CoC4H2O4·3H2O (P-1): theory against experiment

Volume. Measurements give 9.49 Å³/atom (167 K, diffraction). Calculations give 9.04 Å³/atom with r2SCAN+rVV10 and 9.11 Å³/atom with r2SCAN+U+rVV10.